First-principles data

compound, space group, system, observed, theory, result
WCr3O12, Pm, +2.4% (001) biaxial strain, -, rev-vdW-DF2, unit-cell edge length a 4.140 angstrom; lattice parameter b 3.606 angstrom; c-axis length 13.05 angstrom; crystallographic density D_x 4.531 g/cm^3; average nearest-neighbor distance 1.693 angstrom; minimum first-shell distance around Cr 1.576 angstrom
NbMo3N4, C2/m, +0.5% (010) biaxial strain, -, DFT-PBE, unit-cell edge length a 12.55 angstrom; lattice parameter b 2.866 angstrom; c-axis length 10.03 angstrom; crystallographic density D_x 8.774 g/cm^3; average nearest-neighbor distance 2.181 angstrom; minimum first-shell distance around Mo 2.173 angstrom
Ag2Ti7Mn2O19, C2/m, -, -, PBE+U, unit-cell edge length a 12.15 angstrom; lattice parameter b 3.834 angstrom; c-axis length 15.85 angstrom; conventional unit cell angle β 102.9 deg
ZnS, P63mc, +0.8% (0001) biaxial strain, unstrained ZnS (phase not stated): density 4100 kg/m³ (Ag-activated scintillator), DFT-PBEsol, unit-cell edge length a 3.816 angstrom; c-axis length 43.08 angstrom; crystallographic density D_x 4.169 g/cm^3; average nearest-neighbor distance 2.322 angstrom; minimum first-shell distance around S 2.321 angstrom; distance from S to its farthest first-shell neighbor 2.331 angstrom
BaCaHfSnO6, F-43m, -, -, DFT-PBEsol, unit-cell edge length a 8.188 angstrom; crystallographic density D_x 6.904 g/cm^3; average nearest-neighbor distance 2.216 angstrom
Pt5NiGe2Si2, Cm, -, -, DFT (LDA), unit-cell edge length a 11.93 angstrom; lattice parameter b 3.328 angstrom; c-axis length 7.352 angstrom; crystallographic density D_x 14.06 g/cm^3; average nearest-neighbor distance 2.437 angstrom; conventional unit cell angle β 90.32 deg
MgZnO2, P-4m2, -, -, DFT-PBEsol, unit-cell edge length a 3.252 angstrom; c-axis length 4.482 angstrom; crystallographic density D_x 4.264 g/cm^3; average nearest-neighbor distance 1.971 angstrom; minimum first-shell distance around O 1.967 angstrom; distance from O to its farthest first-shell neighbor 1.982 angstrom
Ti2NbVN4, Pmmm, -1% (001) biaxial strain, -, DFT (r2SCAN), unit-cell edge length a 2.971 angstrom; lattice parameter b 4.226 angstrom; c-axis length 6.067 angstrom; crystallographic density D_x 6.443 g/cm^3; average nearest-neighbor distance 2.085 angstrom; minimum first-shell distance around N 2.070 angstrom
NbSiC2, P63mc, -, -, DFT-PBEsol, unit-cell edge length a 3.202 angstrom; c-axis length 10.97 angstrom; crystallographic density D_x 4.944 g/cm^3; average nearest-neighbor distance 1.953 angstrom; minimum first-shell distance around Nb 2.038 angstrom; distance from Nb to its farthest first-shell neighbor 2.183 angstrom
low-temperature Li3AsO4, -, +1% (001) biaxial strain, "Li3AsO4 (Pmn21): a = 6.276 Å (powder X-ray diffraction, on the paper's own axes); unstrained Li3AsO4 (orthorhombic, Pmn21): density 3.07 g/cm³ (288 K)", DFT-PBE, unit-cell edge length a 6.399 angstrom; lattice parameter b 5.500 angstrom; c-axis length 4.999 angstrom; crystallographic density D_x 3.015 g/cm^3; average nearest-neighbor distance 1.821 angstrom; minimum first-shell distance around Li 1.964 angstrom
W3MoTe8, Pm, -, -, PBE+D3(BJ), unit-cell edge length a 6.282 angstrom; lattice parameter b 3.487 angstrom; c-axis length 13.47 angstrom; crystallographic density D_x 9.388 g/cm^3; average nearest-neighbor distance 2.742 angstrom; conventional unit cell angle β 90.05 deg
MgCdS2, R3m, -, -, DFT-PBEsol, unit-cell edge length a 4.065 angstrom; c-axis length 19.82 angstrom; crystallographic density D_x 3.527 g/cm^3; average nearest-neighbor distance 2.465 angstrom; minimum first-shell distance around Cd 2.514 angstrom; distance from Cd to its farthest first-shell neighbor 2.524 angstrom